Calculated properties

## Ac2C2Te (C2/c)
DFT-r2SCAN results
volume: 26.5 Å³ per atom

## δ′-Ti2N
DFT-r2SCAN results
volume: 12.6 Å³ per atom
observed: volume 12.58 Å³/atom (diffraction)

## ordered PtSe0.5S0.5 (P-4m2)
DFT-HSE06 results
volume: 20.1 Å³ per atom

## Na2KPS4 (I-42m)
DFT-r2SCAN results
volume: 24.9 Å³ per atom

## Cu2Sr4O7 (P2_1/c)
r2SCAN+U+rVV10 results
volume: 13.7 Å³ per atom

## Mn3Ti2Ge (P6_3/mmc)
DFT-r2SCAN results
volume: 14.2 Å³ per atom

## half-Heusler BiNiZr
DFT-r2SCAN results
volume: 20.2 Å³ per atom

## Ba2OTe (P4/nmm)
r2SCAN+rVV10 results
volume: 31.7 Å³ per atom
observed: volume 31.49 Å³/atom (200 K, diffraction)